Computed values

compound & space group & system & functional & result & observed \\
\hline
cubic Rb$_2$TeI$_6$ & - & - & r2SCAN+rVV10 & calculated band gap 1.39 eV & Rb2TeI6 (P4/mnc): optical gap 1.46 eV (300 K, diffuse reflectance) \\
Na2NiO3 & C2/m & - & DFT (PBE) & formation energy -1.16 eV/atom & - \\
NbHSe$_2$ & P6$_3$/mmc & - & DFT (PBE) & formation energy -0.77 eV/atom & - \\
MnNiIr$_2$ & P4/mmm & - & r2SCAN meta-GGA & density 15.97 g/cm³; energy above competing phases 72 meV/atom; cohesive energy 5.71 eV/atom; states at Fermi level 1.11 per eV per atom & - \\
RbCu2O2F & I41md & - & HSE06 hybrid DFT & calculated least direct gap 3.54 eV & - \\
LuOs$_3$B$_2$ & Imma & without spin polarization & DFT (PBE) & density 15.96 g/cm³; cohesive energy 7.30 eV/atom; states at Fermi level 0.51 per eV per atom & - \\
MgPtH$_6$ & Fm$\bar{3}$m & - & r2SCAN meta-GGA & volume 10.9 Å³/atom & - \\
zinc-blende CuCl & F-43m & - & DD-r2SCANH with spin-orbit coupling & calculated band gap 3.05 eV & band gap 3.4 eV \\
Ca$_3$Co$_5$O$_{10}$ & P1 & - & r2SCAN+U & density 4.95 g/cm³; energy above competing phases 86 meV/atom & - \\
Mg$_2$Pt & I4/mcm & - & r2SCAN meta-GGA & bulk modulus 76 GPa & - \\
YRuZnH$_6$ & F$\bar{4}$3m & - & r2SCAN meta-GGA & density 5.49 g/cm³; cohesive energy 3.16 eV/atom; states at Fermi level 0.49 per eV per atom & - \\
Cl$_2$O$_4$ & Pnma & - & r2SCAN+D4 & calculated least direct gap 3.21 eV & - \\
AgZnSi$_3$P$_5$ & P1 & - & DD-r2SCANH with spin-orbit coupling & calculated band gap 1.70 eV & - \\
KNi2F6 & Fm-3m & - & r2SCAN meta-GGA & shear modulus 53 GPa; Young's modulus 136 GPa & - \\
RhI$_2$Cl & C2/c & - & HSE06 hybrid DFT & calculated band gap 2.12 eV & - \\
RbFe$_3$O$_5$ & R32 & - & r2SCAN meta-GGA & density 5.17 g/cm³; energy above competing phases 44 meV/atom; cohesive energy 4.90 eV/atom & - \\
CsTaSe$_3$ & Cmc2$_1$ & - & r2SCAN+rVV10 & density 6.06 g/cm³; energy above competing phases -38 meV/atom; cohesive energy 4.62 eV/atom & - \\
Li$_3$AlS$_3$ & Cmc2$_1$ & - & r2SCAN+rVV10 & formation energy -1.44 eV/atom & - \\
YPt$_2$Au & P4/mmm & - & r2SCAN meta-GGA & density 15.75 g/cm³; energy above competing phases 16 meV/atom; cohesive energy 5.69 eV/atom; states at Fermi level 0.20 per eV per atom & - \\
W$_3$O$_4$F$_{10}$ & P1 & - & r2SCAN+D4 & density 5.42 g/cm³; energy above competing phases 68 meV/atom & - \\
Cs$_2$O$_2$ & Immm & - & r2SCAN meta-GGA & calculated least direct gap 2.20 eV & - \\
IrF$_4$ & Fdd2 & - & DFT (PBE) & net magnetic moment 0.20 μB/atom & - \\
HeCoF$_3$ & P4/mbm & - & HSE06 hybrid DFT & volume 11.2 Å³/atom & - \\
V6SiP & Pm-3 & - & DFT (PBE) & formation energy -0.56 eV/atom & - \\
Mn$_4$FeNi$_5$ & P4/m & - & r2SCAN meta-GGA & formation energy -0.21 eV/atom & - \\
Na$_2$W$_2$O$_7$ & C2/m & - & DFT (PBE) & density 4.83 g/cm³; cohesive energy 5.88 eV/atom & - \\
CsC2N3 & P1 & - & r2SCAN+rVV10 & formation energy -0.28 eV/atom & - \\
Sr2Zn2Sb3As & I4mm & - & DFT (PBE) & formation energy -0.60 eV/atom & - \\
UIrO$_6$ & R$\bar{3}$ & - & r2SCAN+U & formation energy -1.86 eV/atom & - \\
TaBe$_3$B$_2$ & P6/mmm & - & DFT (PBE) & volume 8.5 Å³/atom & - \\
CsMg$_3$CdBi$_3$ & Pmm2 & - & r2SCAN+rVV10 & net magnetic moment 0.00 μB/atom & - \\
CsLaS$_2$ & R$\bar{3}$m & - & HSE06 hybrid DFT & calculated least direct gap 3.57 eV & - \\